Relaxed structures from a DFT study of interstitial Ta in Sc2O3 (Ia-3)

They can include metastable forms and reference structures, such as a clean host or a free molecule. Learned potentials proposed many of the starting structures, and made any amorphous part.

A periodic cell (O96Sc64Ta, charge +5), relaxed in r2SCAN with forces of up to 0.12 eV/Å left:
161
Lattice="-9.8336 -9.8336 0 -9.8336 0 -9.8336 0 -9.8336 -9.8336" pbc="T T T"
O -11.3 -11.198 -18.692
Ta -18.503 -18.502 -18.499
O -13.816 -13.369 -18.372
O -16.038 -15.67 -18.332
Sc -12.643 -14.766 -17.191
Sc -11.98 -9.876 -17.179
Sc -14.761 -12.295 -16.868
Sc -10.013 -7.167 -16.623
O -8.518 -8.833 -16.475
O -16.043 -13.839 -16.161
O -13.457 -10.781 -16.151
O -15.67 -18.332 -16.038
O -13.84 -16.162 -16.044
O -10.766 -11.218 -16.048
O -18.332 -16.038 -15.671
O -13.364 -13.47 -15.692
O -11.227 -8.513 -15.72
Sc -12.295 -16.868 -14.76
Sc -17.191 -12.643 -14.766
Sc -14.739 -14.739 -14.739
Sc -12.31 -11.968 -14.743
Sc -9.882 -9.877 -14.716
Sc -7.338 -7.702 -14.734
O -8.461 -11.124 -13.86
O -13.369 -18.372 -13.815
O -16.162 -16.043 -13.84
O -11.235 -13.465 -13.804
O -13.353 -8.554 -13.825
O -8.893 -8.437 -13.568
O -10.781 -16.151 -13.458
O -15.691 -13.364 -13.47
O -13.805 -11.236 -13.465
O -10.78 -6.311 -13.478
O -13.469 -15.692 -13.365
O -18.372 -13.816 -13.369
O -8.554 -13.825 -13.352
O -11.119 -10.762 -13.376
O -6.209 -8.882 -13.367
Sc -14.765 -17.191 -12.643
Sc -9.832 -12.299 -12.649
Sc -16.867 -14.76 -12.295
Sc -11.968 -14.743 -12.31
Sc -12.648 -9.833 -12.299
Sc -7.722 -9.845 -12.305
Sc -2.879 -9.834 -12.344
Sc -11.948 -4.923 -12.291
Sc -9.876 -17.179 -11.98
Sc -14.743 -12.31 -11.968
Sc -9.843 -7.381 -11.967
Sc -4.923 -12.291 -11.948
O -11.198 -18.692 -11.3
O -8.513 -15.72 -11.227
O -13.465 -13.805 -11.235
O -18.692 -11.3 -11.198
O -16.048 -10.766 -11.217
O -6.197 -10.779 -11.235
O -11.141 -8.89 -11.242
O -8.555 -5.86 -11.242
O -10.762 -13.375 -11.119
O -8.89 -11.243 -11.141
O -13.86 -8.462 -11.124
O -4.008 -8.432 -11.127
O -5.867 -6.301 -11.138
O -10.773 -3.469 -11.115
O -11.217 -16.048 -10.766
O -16.151 -13.457 -10.781
O -6.311 -13.477 -10.78
O -13.376 -11.12 -10.762
O -3.469 -11.116 -10.774
O -8.453 -8.558 -10.816
O -11.234 -6.197 -10.78
Sc -7.164 -16.62 -10.015
Sc -9.877 -14.716 -9.882
Sc -17.179 -11.98 -9.876
Sc -14.716 -9.882 -9.877
Sc -2.544 -7.703 -9.891
Sc -9.827 -4.927 -9.852
Sc -12.299 -12.648 -9.832
Sc -7.381 -11.966 -9.842
Sc -4.927 -9.852 -9.827
Sc -9.846 -9.846 -9.846
Sc -12.305 -7.722 -9.845
Sc -7.384 -7.046 -9.849
Sc -4.934 -4.929 -9.849
Sc -12.343 -2.879 -9.833
O -8.437 -13.567 -8.893
O -11.243 -11.141 -8.89
O -6.305 -8.563 -8.899
O -13.367 -6.209 -8.882
O -3.531 -6.209 -8.916
O -8.461 -3.563 -8.88
O -16.477 -8.518 -8.832
O -13.825 -13.353 -8.554
O -5.86 -11.242 -8.556
O -0.777 -8.577 -8.619
O -10.816 -8.453 -8.558
O -8.9 -6.305 -8.563
O -8.618 -0.776 -8.577
O -8.831 -16.476 -8.519
O -11.124 -13.86 -8.461
O -15.719 -11.227 -8.513
O -8.558 -10.817 -8.453
O -3.563 -8.88 -8.461
O -6.209 -5.864 -8.454
O -13.568 -8.894 -8.436
O -11.127 -4.008 -8.431
Sc -9.845 -12.305 -7.722
Sc -4.935 -7.385 -7.726
Sc -14.734 -7.339 -7.702
Sc -9.89 -2.544 -7.703
Sc -11.967 -9.842 -7.38
Sc -7.046 -9.848 -7.383
Sc -7.726 -4.936 -7.385
Sc -2.861 -4.902 -7.4
Sc -7.701 -14.734 -7.338
Sc -16.621 -10.014 -7.166
Sc -9.848 -7.384 -7.046
Sc -4.875 -2.526 -7
O -13.478 -10.78 -6.311
O -8.563 -8.9 -6.304
O -11.137 -5.867 -6.301
O -6.215 -3.991 -6.311
O -8.882 -13.367 -6.209
O -10.779 -11.234 -6.197
O -5.864 -8.453 -6.209
O -3.991 -6.312 -6.215
O -1.364 -5.736 -6.245
O -8.916 -3.532 -6.208
O -6.301 -11.138 -5.867
O -11.242 -8.556 -5.859
O -8.453 -6.21 -5.864
O -3.527 -3.634 -5.856
O -6.245 -1.365 -5.736
Sc -12.291 -11.948 -4.923
Sc -9.852 -9.827 -4.927
Sc -4.929 -9.848 -4.934
Sc -7.385 -7.726 -4.935
Sc -2.526 -7 -4.875
Sc -9.848 -4.934 -4.929
Sc -4.929 -4.93 -4.929
Sc -0.005 -4.86 -4.864
Sc -7.4 -2.861 -4.902
Sc -4.864 -0.006 -4.859
O -8.431 -11.127 -4.008
O -6.312 -6.215 -3.991
O -1.404 -3.628 -3.974
O -8.88 -8.461 -3.562
O -5.856 -3.528 -3.634
O -3.973 -1.405 -3.628
O -11.115 -10.774 -3.469
O -6.209 -8.916 -3.531
O -3.633 -5.857 -3.528
Sc -9.833 -12.344 -2.879
Sc -4.901 -7.401 -2.861
Sc -7.703 -9.891 -2.543
Sc -6.999 -4.875 -2.525
O -5.734 -6.244 -1.365
O -3.628 -3.974 -1.404
O -8.576 -8.618 -0.774
Sc -0.452 -0.452 -0.452
Sc -4.86 -4.864 -0.005

A periodic cell (O96Sc64Ta, atomic moments summing to 0.7 μB), relaxed in r2SCAN:
161
Lattice="-9.8336 -9.8336 0 -9.8336 0 -9.8336 0 -9.8336 -9.8336" pbc="T T T"
O -11.193 -11.124 -18.693
O -13.776 -13.39 -18.377
O -16.039 -15.681 -18.27
Sc -12.645 -14.921 -17.218
Ta -12.292 -12.29 -17.207
Sc -11.94 -9.664 -17.198
Sc -14.919 -12.302 -16.857
Sc -9.817 -7.354 -16.848
O -16.09 -13.852 -16.107
O -13.46 -10.807 -16.109
O -8.545 -8.901 -16.147
O -15.698 -18.278 -16.04
O -13.823 -16.206 -16.018
O -10.807 -11.193 -16.04
O -18.276 -16.04 -15.683
O -13.391 -13.46 -15.724
O -11.19 -8.493 -15.647
Sc -14.743 -14.754 -14.754
Sc -9.835 -14.749 -14.751
Sc -12.281 -16.879 -14.729
Sc -17.23 -12.652 -14.734
Sc -9.837 -9.842 -14.747
Sc -7.381 -7.733 -14.748
Sc -12.302 -11.94 -14.582
O -13.365 -18.382 -13.814
O -16.145 -16.042 -13.814
O -11.214 -13.475 -13.771
O -8.435 -11.131 -13.808
O -13.353 -8.545 -13.818
O -10.764 -16.147 -13.454
O -15.683 -13.353 -13.461
O -8.899 -8.44 -13.458
O -10.766 -6.308 -13.46
O -13.453 -15.693 -13.351
O -18.378 -13.818 -13.358
O -8.538 -13.821 -13.352
O -13.854 -11.19 -13.411
O -6.209 -8.898 -13.36
O -11.102 -10.762 -13.296
Sc -14.758 -17.207 -12.649
Sc -9.813 -12.302 -12.621
Sc -16.851 -14.751 -12.297
Sc -11.934 -14.76 -12.275
Sc -12.652 -9.817 -12.271
Sc -7.732 -9.826 -12.294
Sc -2.816 -9.824 -12.309
Sc -11.931 -4.933 -12.312
Sc -4.938 -12.281 -11.961
Sc -9.825 -17.211 -11.935
Sc -14.756 -12.291 -11.926
Sc -9.832 -7.369 -11.934
O -11.13 -18.724 -11.233
O -8.542 -15.687 -11.223
O -13.455 -13.809 -11.229
O -16.039 -10.766 -11.225
O -6.212 -10.763 -11.23
O -11.124 -8.885 -11.221
O -8.541 -5.852 -11.227
O -10.73 -3.56 -11.173
O -10.762 -13.357 -11.106
O -18.735 -11.231 -11.122
O -8.898 -11.22 -11.119
O -13.817 -8.443 -11.123
O -3.986 -8.437 -11.129
O -5.852 -6.307 -11.124
O -11.219 -16.036 -10.77
O -16.138 -13.459 -10.78
O -6.316 -13.453 -10.774
O -13.355 -11.121 -10.757
O -3.535 -11.108 -10.812
O -8.443 -8.543 -10.77
O -11.23 -6.205 -10.766
Sc -12.282 -2.81 -10.003
Sc -2.469 -7.705 -9.854
Sc -7.369 -16.851 -9.835
Sc -14.749 -14.743 -9.838
Sc -9.829 -14.749 -9.826
Sc -4.913 -14.742 -9.836
Sc -12.289 -12.641 -9.829
Sc -17.188 -11.931 -9.849
Sc -7.392 -11.934 -9.842
Sc -14.747 -9.837 -9.829
Sc -9.841 -9.829 -9.832
Sc -4.915 -9.835 -9.832
Sc -0.008 -9.83 -9.829
Sc -12.293 -7.74 -9.839
Sc -7.378 -7.019 -9.842
Sc -9.831 -4.913 -9.825
O -8.44 -13.455 -8.891
O -11.231 -11.119 -8.892
O -16.142 -8.543 -8.9
O -6.314 -8.538 -8.903
O -13.394 -6.256 -8.937
O -3.525 -6.19 -8.905
O -8.38 -3.649 -8.905
O -5.896 -11.214 -8.558
O -0.929 -8.379 -8.565
O -8.887 -16.139 -8.543
O -13.811 -13.354 -8.547
O -15.674 -11.228 -8.546
O -3.643 -8.855 -8.451
O -10.776 -8.438 -8.538
O -8.892 -6.317 -8.537
O -11.125 -3.943 -8.473
O -8.494 -0.897 -8.476
O -11.121 -13.809 -8.438
O -8.561 -10.763 -8.441
O -13.464 -8.91 -8.438
O -6.203 -5.852 -8.447
Sc -9.838 -12.287 -7.724
Sc -14.768 -7.396 -7.735
Sc -4.927 -7.358 -7.733
Sc -9.665 -2.448 -7.727
Sc -7.741 -14.755 -7.375
Sc -16.844 -9.827 -7.375
Sc -11.944 -9.835 -7.371
Sc -7.046 -9.812 -7.385
Sc -7.705 -4.938 -7.365
Sc -2.809 -4.913 -7.379
Sc -9.824 -7.391 -7.017
Sc -4.915 -2.462 -7.026
O -13.464 -10.774 -6.312
O -8.548 -8.897 -6.303
O -11.108 -5.894 -6.297
O -1.287 -5.839 -6.313
O -6.191 -3.987 -6.308
O -8.911 -13.355 -6.204
O -10.775 -11.228 -6.202
O -5.858 -8.433 -6.213
O -3.975 -6.312 -6.212
O -8.856 -3.536 -6.191
O -3.521 -3.63 -5.858
O -6.313 -1.295 -5.858
O -6.372 -11.101 -5.845
O -11.226 -8.559 -5.845
O -8.436 -6.212 -5.847
Sc -9.838 -14.746 -4.92
Sc -12.296 -11.942 -4.92
Sc -9.835 -9.841 -4.912
Sc -4.921 -9.837 -4.925
Sc -7.373 -7.732 -4.908
Sc -2.457 -7.009 -4.911
Sc -4.91 -4.921 -4.918
Sc -7.359 -2.817 -4.906
Sc -4.922 -0.001 -4.924
O -8.447 -11.125 -3.969
O -6.307 -6.208 -3.98
O -1.396 -3.629 -3.993
O -8.898 -8.444 -3.626
O -5.853 -3.53 -3.63
O -3.989 -1.393 -3.644
O -11.129 -10.775 -3.521
O -6.209 -8.899 -3.523
O -3.626 -5.865 -3.529
Sc -9.829 -12.293 -2.824
Sc -4.918 -7.381 -2.816
Sc -7.733 -9.833 -2.453
Sc -7.017 -4.925 -2.455
O -3.649 -3.989 -1.455
O -5.85 -6.311 -1.291
O -8.439 -8.542 -0.935

A periodic cell (O96Sc64Ta, charge +2, atomic moments summing to 2.5 μB), relaxed in r2SCAN with forces of up to 0.21 eV/Å left:
161
Lattice="-9.8336 -9.8336 0 -9.8336 0 -9.8336 0 -9.8336 -9.8336" pbc="T T T"
O -11.299 -11.179 -18.695
Ta -18.462 -18.461 -18.461
O -13.819 -13.367 -18.38
O -16.043 -15.682 -18.319
Sc -12.649 -14.766 -17.211
Sc -11.974 -9.852 -17.192
Sc -14.765 -12.302 -16.867
Sc -10.004 -7.252 -16.672
O -8.576 -8.891 -16.295
O -16.054 -13.838 -16.161
O -13.839 -16.162 -16.054
O -13.473 -10.785 -16.15
O -15.682 -18.318 -16.042
O -10.778 -11.226 -16.047
O -18.319 -16.042 -15.682
O -13.369 -13.475 -15.699
O -11.274 -8.535 -15.67
Sc -12.303 -16.866 -14.764
Sc -14.753 -14.752 -14.752
Sc -17.211 -12.648 -14.766
Sc -12.309 -11.958 -14.754
Sc -9.854 -9.861 -14.751
Sc -7.367 -7.729 -14.755
O -13.367 -18.38 -13.818
O -16.162 -16.054 -13.838
O -11.239 -13.468 -13.817
O -8.456 -11.129 -13.843
O -13.374 -8.556 -13.816
O -10.785 -16.15 -13.473
O -15.699 -13.368 -13.475
O -13.818 -11.239 -13.469
O -8.898 -8.445 -13.52
O -10.782 -6.315 -13.464
O -13.476 -15.699 -13.369
O -18.381 -13.819 -13.367
O -8.556 -13.817 -13.373
O -11.128 -10.772 -13.374
O -6.214 -8.899 -13.368
Sc -9.843 -12.3 -12.654
Sc -14.766 -17.211 -12.648
Sc -16.867 -14.764 -12.303
Sc -11.958 -14.753 -12.308
Sc -12.655 -9.843 -12.301
Sc -7.731 -9.848 -12.308
Sc -2.854 -9.839 -12.324
Sc -11.949 -4.925 -12.29
Sc -9.852 -17.192 -11.973
Sc -14.754 -12.308 -11.958
Sc -9.846 -7.388 -11.958
Sc -4.926 -12.29 -11.948
O -11.18 -18.694 -11.298
O -8.535 -15.67 -11.273
O -13.469 -13.818 -11.239
O -18.695 -11.298 -11.18
O -16.047 -10.777 -11.226
O -6.211 -10.779 -11.237
O -11.14 -8.901 -11.241
O -8.556 -5.867 -11.244
O -10.773 -13.373 -11.127
O -8.902 -11.241 -11.139
O -13.844 -8.455 -11.129
O -4.002 -8.442 -11.125
O -5.87 -6.315 -11.139
O -10.776 -3.511 -11.123
O -11.226 -16.047 -10.778
O -16.15 -13.472 -10.785
O -6.316 -13.464 -10.781
O -13.374 -11.127 -10.773
O -3.512 -11.124 -10.776
O -8.454 -8.561 -10.802
O -11.238 -6.21 -10.779
Sc -7.253 -16.672 -10.003
Sc -9.862 -14.751 -9.853
Sc -17.193 -11.973 -9.852
Sc -14.751 -9.853 -9.861
Sc -2.498 -7.718 -9.854
Sc -7.389 -7.043 -9.851
Sc -4.931 -4.932 -9.851
Sc -12.301 -12.654 -9.842
Sc -7.389 -11.958 -9.845
Sc -9.848 -9.847 -9.847
Sc -4.931 -9.846 -9.836
Sc -12.308 -7.73 -9.848
Sc -9.836 -4.93 -9.847
Sc -12.324 -2.854 -9.838
O -8.446 -13.519 -8.897
O -11.242 -11.139 -8.902
O -16.295 -8.575 -8.891
O -6.322 -8.561 -8.904
O -13.369 -6.213 -8.9
O -3.538 -6.217 -8.911
O -8.454 -3.616 -8.896
O -8.892 -16.294 -8.575
O -13.817 -13.374 -8.556
O -5.867 -11.244 -8.556
O -10.802 -8.453 -8.561
O -8.905 -6.322 -8.562
O -11.13 -13.843 -8.455
O -15.671 -11.273 -8.535
O -8.561 -10.802 -8.454
O -3.617 -8.896 -8.453
O -0.908 -8.482 -8.547
O -6.217 -5.867 -8.459
O -8.548 -0.907 -8.482
O -13.521 -8.898 -8.445
O -11.126 -4.001 -8.442
Sc -9.848 -12.307 -7.73
Sc -14.757 -7.366 -7.729
Sc -4.939 -7.389 -7.735
Sc -9.855 -2.497 -7.718
Sc -7.729 -14.756 -7.366
Sc -11.959 -9.845 -7.388
Sc -7.044 -9.849 -7.388
Sc -7.736 -4.938 -7.389
Sc -2.847 -4.917 -7.392
Sc -16.672 -10.003 -7.252
Sc -9.851 -7.388 -7.043
Sc -4.882 -2.517 -7.006
O -13.465 -10.782 -6.315
O -8.562 -8.904 -6.322
O -11.139 -5.869 -6.316
O -6.217 -4.004 -6.321
O -8.9 -13.368 -6.213
O -10.78 -11.237 -6.21
O -5.868 -8.458 -6.216
O -4.005 -6.321 -6.217
O -1.369 -5.754 -6.242
O -8.912 -3.537 -6.217
O -6.316 -11.139 -5.87
O -11.245 -8.556 -5.866
O -8.459 -6.217 -5.868
O -3.529 -3.639 -5.853
O -6.242 -1.368 -5.755
Sc -12.291 -11.948 -4.926
Sc -4.933 -9.85 -4.931
Sc -9.847 -9.836 -4.93
Sc -7.389 -7.735 -4.938
Sc -2.518 -7.006 -4.881
Sc -9.851 -4.93 -4.933
Sc -4.932 -4.931 -4.931
Sc -0.014 -4.883 -4.885
Sc -7.393 -2.846 -4.917
Sc -4.886 -0.013 -4.883
O -8.443 -11.125 -4.002
O -6.322 -6.217 -4.004
O -1.408 -3.63 -3.974
O -8.897 -8.453 -3.616
O -5.854 -3.528 -3.638
O -3.974 -1.407 -3.631
O -11.124 -10.776 -3.512
O -6.218 -8.911 -3.537
O -3.639 -5.853 -3.528
Sc -9.839 -12.324 -2.854
Sc -4.917 -7.393 -2.846
Sc -7.718 -9.854 -2.498
Sc -7.007 -4.881 -2.518
O -5.755 -6.241 -1.368
O -3.631 -3.973 -1.407
O -8.482 -8.547 -0.908
Sc -0.293 -0.292 -0.292
Sc -4.884 -4.885 -0.013

A periodic cell (O96Sc64Ta, charge +4, atomic moments summing to 0.9 μB), relaxed in r2SCAN with forces of up to 0.23 eV/Å left:
161
Lattice="-9.8336 -9.8336 0 -9.8336 0 -9.8336 0 -9.8336 -9.8336" pbc="T T T"
O -11.303 -11.187 -18.673
Ta -18.567 -18.566 -18.566
O -13.815 -13.367 -18.374
O -16.039 -15.678 -18.329
Sc -12.646 -14.766 -17.198
Sc -11.984 -9.862 -17.174
Sc -14.763 -12.297 -16.869
Sc -10.01 -7.187 -16.647
O -8.554 -8.856 -16.465
O -16.049 -13.841 -16.165
O -13.465 -10.781 -16.148
O -15.678 -18.328 -16.039
O -13.842 -16.165 -16.049
O -10.773 -11.221 -16.043
O -18.329 -16.039 -15.679
O -13.367 -13.471 -15.692
O -11.237 -8.516 -15.691
Sc -12.297 -16.868 -14.762
Sc -17.198 -12.646 -14.766
Sc -7.349 -7.708 -14.751
Sc -14.746 -14.746 -14.746
Sc -12.309 -11.963 -14.746
Sc -9.873 -9.871 -14.734
O -8.457 -11.124 -13.858
O -13.367 -18.374 -13.815
O -16.165 -16.049 -13.842
O -11.235 -13.464 -13.808
O -13.36 -8.552 -13.82
O -8.894 -8.438 -13.561
O -10.781 -16.148 -13.465
O -15.692 -13.367 -13.472
O -13.809 -11.235 -13.465
O -10.78 -6.309 -13.47
O -13.471 -15.692 -13.368
O -18.374 -13.815 -13.367
O -8.552 -13.82 -13.36
O -11.12 -10.761 -13.376
O -6.211 -8.886 -13.371
Sc -9.834 -12.297 -12.65
Sc -14.765 -17.198 -12.646
Sc -16.868 -14.762 -12.298
Sc -11.963 -14.745 -12.309
Sc -12.65 -9.835 -12.298
Sc -7.724 -9.845 -12.308
Sc -2.865 -9.83 -12.334
Sc -11.946 -4.92 -12.286
Sc -9.862 -17.174 -11.984
Sc -14.745 -12.309 -11.964
Sc -9.844 -7.383 -11.965
Sc -4.92 -12.286 -11.946
O -11.188 -18.672 -11.303
O -8.516 -15.692 -11.237
O -13.464 -13.808 -11.235
O -18.672 -11.303 -11.188
O -16.042 -10.773 -11.222
O -6.202 -10.777 -11.236
O -11.142 -8.892 -11.241
O -8.556 -5.863 -11.242
O -10.761 -13.375 -11.119
O -8.893 -11.241 -11.142
O -13.858 -8.457 -11.124
O -4.004 -8.431 -11.125
O -5.867 -6.305 -11.139
O -10.771 -3.481 -11.114
O -11.222 -16.042 -10.773
O -16.148 -13.464 -10.781
O -6.309 -13.469 -10.78
O -13.375 -11.12 -10.762
O -3.482 -11.114 -10.772
O -8.454 -8.559 -10.814
O -11.235 -6.202 -10.778
Sc -7.188 -16.648 -10.01
Sc -9.872 -14.734 -9.873
Sc -17.174 -11.984 -9.862
Sc -14.734 -9.873 -9.872
Sc -2.53 -7.7 -9.877
Sc -12.298 -12.65 -9.834
Sc -7.383 -11.964 -9.844
Sc -9.848 -9.847 -9.848
Sc -4.927 -9.848 -9.83
Sc -12.308 -7.724 -9.845
Sc -7.386 -7.045 -9.85
Sc -9.83 -4.927 -9.848
Sc -4.932 -4.93 -9.848
Sc -12.334 -2.865 -9.83
O -8.438 -13.56 -8.893
O -11.242 -11.141 -8.893
O -16.464 -8.553 -8.856
O -6.313 -8.562 -8.9
O -13.37 -6.211 -8.887
O -3.534 -6.209 -8.912
O -8.457 -3.585 -8.885
O -8.856 -16.464 -8.554
O -13.82 -13.36 -8.552
O -5.863 -11.241 -8.556
O -10.814 -8.454 -8.559
O -0.852 -8.481 -8.55
O -8.901 -6.313 -8.563
O -11.124 -13.858 -8.457
O -15.691 -11.237 -8.517
O -8.559 -10.814 -8.455
O -3.585 -8.885 -8.457
O -6.211 -5.865 -8.455
O -8.55 -0.852 -8.483
O -13.561 -8.894 -8.438
O -11.125 -4.004 -8.431
Sc -9.845 -12.308 -7.724
Sc -4.937 -7.386 -7.726
Sc -14.752 -7.348 -7.709
Sc -9.877 -2.529 -7.7
Sc -11.965 -9.844 -7.383
Sc -7.046 -9.848 -7.385
Sc -7.726 -4.936 -7.387
Sc -2.856 -4.906 -7.395
Sc -7.708 -14.751 -7.349
Sc -16.647 -10.009 -7.188
Sc -9.849 -7.385 -7.045
Sc -4.873 -2.52 -7.001
O -13.47 -10.78 -6.309
O -8.562 -8.9 -6.312
O -11.139 -5.867 -6.306
O -6.212 -3.993 -6.314
O -8.887 -13.37 -6.211
O -10.777 -11.235 -6.202
O -5.865 -8.454 -6.211
O -3.994 -6.314 -6.212
O -1.362 -5.745 -6.241
O -8.912 -3.534 -6.209
O -6.306 -11.139 -5.868
O -11.242 -8.556 -5.863
O -8.455 -6.211 -5.866
O -3.524 -3.634 -5.853
O -6.241 -1.362 -5.746
Sc -12.287 -11.946 -4.921
Sc -9.848 -9.83 -4.927
Sc -4.93 -9.847 -4.932
Sc -7.386 -7.726 -4.936
Sc -2.52 -7 -4.873
Sc -9.847 -4.932 -4.93
Sc -4.928 -4.927 -4.928
Sc -0.007 -4.866 -4.868
Sc -7.395 -2.855 -4.906
Sc -4.868 -0.006 -4.866
O -8.431 -11.125 -4.005
O -6.314 -6.212 -3.993
O -1.401 -3.626 -3.97
O -8.885 -8.457 -3.585
O -5.853 -3.523 -3.635
O -3.97 -1.401 -3.627
O -11.113 -10.771 -3.482
O -6.209 -8.912 -3.534
O -3.635 -5.853 -3.524
Sc -9.83 -12.334 -2.865
Sc -4.906 -7.395 -2.855
Sc -7.7 -9.877 -2.53
Sc -7 -4.873 -2.52
O -5.746 -6.24 -1.362
O -3.626 -3.969 -1.401
O -8.482 -8.551 -0.852
Sc -0.42 -0.42 -0.421
Sc -4.866 -4.867 -0.006

A periodic cell (O48Sc32Ta, charge +5), relaxed in HSE06 with forces of up to 0.15 eV/Å left:
81
Lattice="0 0 -9.8336 0 9.8336 0 9.8336 0 0" pbc="T T T"
Sc 7.334 6.963 -9.821
O 6.308 3.635 -8.886
O 1.387 6.197 -8.867
O 8.387 8.464 -8.858
O 3.199 1.327 -8.821
Ta 1.183 1.18 -8.663
O 9.071 1.261 -8.608
O 1.232 9.069 -8.578
O 6.197 0.973 -8.455
O 1.018 3.195 -8.51
O 3.643 4.013 -8.505
O 5.87 6.31 -8.529
O 3.971 8.453 -8.505
O 8.562 5.797 -8.441
Sc 4.943 2.507 -7.685
Sc 9.785 7.291 -7.687
Sc 6.998 4.932 -7.365
Sc 2.155 4.942 -7.332
Sc 7.698 9.797 -7.338
Sc 3.059 9.666 -7.164
Sc 4.978 7.323 -6.993
Sc 9.665 2.678 -6.78
O 1.329 1.02 -6.646
O 3.631 5.836 -6.311
O 6.228 8.895 -6.301
O 4.014 1.333 -6.197
O 5.836 3.528 -6.209
O 8.473 4.092 -6.206
O 0.954 6.308 -6.203
O 8.907 8.463 -6.199
O 8.455 1.333 -5.869
O 1.335 3.643 -5.826
O 6.312 6.21 -5.848
O 3.632 8.473 -5.749
Sc 2.508 2.153 -4.898
Sc 7.324 2.845 -4.863
Sc 4.932 4.932 -4.907
Sc 9.832 4.977 -4.856
Sc 2.475 6.997 -4.907
Sc 7.375 7.71 -4.904
Sc 4.984 9.831 -4.862
Sc 9.777 9.81 -4.867
O 6.31 1.31 -3.97
O 3.529 3.63 -4.004
O 8.446 6.222 -3.952
O 1.398 8.562 -4.042
O 0.973 1.386 -3.643
O 8.895 3.538 -3.611
O 3.992 6.311 -3.628
O 5.888 8.446 -3.617
O 3.636 0.953 -3.531
O 6.211 3.99 -3.527
O 1.311 5.869 -3.53
O 8.568 8.915 -3.49
Sc 0.019 7.333 -2.875
Sc 4.932 2.474 -2.842
Sc 6.965 0.018 -2.506
Sc 7.711 4.935 -2.464
Sc 2.846 4.976 -2.516
Sc 2.153 9.784 -2.549
Sc 9.798 2.501 -2.141
Sc 4.936 7.375 -2.129
O 8.465 0.981 -1.452
O 4.09 3.631 -1.365
O 1.335 3.97 -1.385
O 6.222 5.886 -1.393
O 0.981 8.386 -1.375
O 3.641 8.906 -1.377
O 5.797 1.398 -1.276
O 8.916 6.349 -1.272
O 8.463 3.641 -0.932
O 3.539 6.227 -0.945
O 6.351 8.568 -0.924
O 1.263 1.231 -0.772
Sc 9.411 9.41 -0.43
Sc 2.675 3.056 -0.172
Sc 7.292 2.153 -0.055
Sc 9.81 4.972 -0.063
Sc 4.978 4.984 -0.008
Sc 2.502 7.698 -0.042
Sc 4.973 9.774 -0.03

A periodic cell (O48Sc32Ta, charge +4, net moment 1 μB), relaxed in HSE06:
81
Lattice="0 0 -9.8336 0 9.8336 0 9.8336 0 0" pbc="T T T"
Sc 7.345 6.978 -9.818
O 6.306 3.635 -8.885
O 1.393 6.177 -8.867
O 3.211 1.29 -8.844
O 8.381 8.475 -8.836
Ta 1.12 1.12 -8.72
O 8.987 1.348 -8.542
O 0.996 3.21 -8.548
O 3.642 4.001 -8.499
O 5.871 6.306 -8.53
O 3.994 8.444 -8.51
O 1.297 8.986 -8.491
O 6.178 0.973 -8.447
O 8.564 5.806 -8.436
Sc 4.926 2.498 -7.691
Sc 9.803 7.307 -7.689
Sc 7 4.932 -7.366
Sc 2.149 4.925 -7.341
Sc 7.692 9.813 -7.335
Sc 3.03 9.668 -7.184
Sc 4.975 7.33 -6.995
Sc 9.669 2.655 -6.81
O 1.292 0.995 -6.629
O 3.63 5.833 -6.314
O 6.226 8.896 -6.293
O 4.002 1.341 -6.198
O 5.833 3.525 -6.21
O 8.474 4.084 -6.213
O 0.955 6.305 -6.205
O 8.905 8.462 -6.199
O 8.445 1.33 -5.846
O 1.341 3.641 -5.839
O 6.314 6.211 -5.845
O 3.627 8.473 -5.755
Sc 2.499 2.148 -4.914
Sc 7.33 2.844 -4.865
Sc 4.931 4.93 -4.909
Sc 9.832 4.974 -4.865
Sc 2.474 6.999 -4.907
Sc 7.382 7.719 -4.904
Sc 4.975 9.831 -4.865
Sc 9.794 9.816 -4.887
O 6.307 1.309 -3.968
O 3.526 3.629 -4.006
O 8.449 6.225 -3.951
O 1.404 8.563 -4.034
O 0.973 1.392 -3.662
O 8.897 3.546 -3.614
O 3.995 6.313 -3.628
O 5.888 8.448 -3.614
O 3.635 0.954 -3.534
O 6.212 3.994 -3.526
O 1.31 5.871 -3.533
O 8.571 8.918 -3.502
Sc 0.022 7.344 -2.861
Sc 4.932 2.473 -2.84
Sc 6.979 0.021 -2.495
Sc 7.72 4.935 -2.457
Sc 2.845 4.974 -2.51
Sc 2.151 9.803 -2.532
Sc 9.814 2.504 -2.148
Sc 4.936 7.382 -2.12
O 8.476 1.003 -1.459
O 4.085 3.626 -1.366
O 1.331 3.993 -1.395
O 6.226 5.888 -1.39
O 1.004 8.38 -1.364
O 3.641 8.904 -1.377
O 5.806 1.403 -1.276
O 8.918 6.338 -1.269
O 1.349 1.296 -0.853
O 8.463 3.64 -0.935
O 3.546 6.225 -0.943
O 6.338 8.57 -0.922
Sc 9.432 9.431 -0.408
Sc 2.656 3.029 -0.171
Sc 7.308 2.151 -0.036
Sc 4.975 4.974 -0.008
Sc 9.817 4.952 -0.046
Sc 2.505 7.691 -0.026
Sc 4.952 9.793 -0.023
